Computed values

With PET-MAD-S 1.6+D3(BJ) (machine-learned potential), we obtain for tetragonal SrCaF<sub>4</sub> (P4/nmm) an E<sub>f</sub> of -3.93 eV/atom. Calculations on AuCu3-type Pd<sub>3</sub>La with r²SCAN yield an incompressibility of 120 GPa. With GGA-PBEsol, we obtain for CuPt-ordered In<sub>2</sub>AsSb (R3m) ((10-10) biaxial strain, ε = +1.5%) a lattice constant a of 4.438 Å, a c lattice constant of 22.21 Å, a volumetric mass density of 5.533 g/cm^3, a mean nearest-neighbour distance of 2.700 Å, a shortest Sb–X distance (X in the first shell) of 2.785 Å and a longest Sb bond length in the first coordination shell of 2.852 Å. Calculations on hexagonal VZrS<sub>4</sub> (P-6m2) ((0001) biaxial strain, ε = -1%) with HSE03 yield a calculated band gap of 0.00 eV. Calculations on hcp Re (P63/mmc) (at 2.5 GPa) with LDA yield a density of states within about 0.2 eV of the Fermi energy of 0.829 states/eV per atom and an average Fermi velocity of 5.803 10⁵ m/s. With PBE0@PBE, we obtain for rhombohedral RbClF<sub>2</sub> (R-3m) a calculated minimum direct band gap of 6.317 eV. With GGA-PBEsol, we obtain for trigonal TiO<sub>2</sub> (P3<sub>2</sub>21) a volume of 19.7 Å3/atom. As measured, TiO2 (P42/mnm) has a volume of 10.39 Å³/atom (300 K, diffraction). Calculations on orthorhombic TiHfPb<sub>2</sub>O<sub>6</sub> (Pmm2) (under uniaxial strain of +1.5% in the [010] direction) with MACE-MPA-0 (machine-learned potential) yield an elastic strain energy of 1.647 meV atom⁻¹ and a uniaxial stress σ (positive in tension) of 2.531 GPa.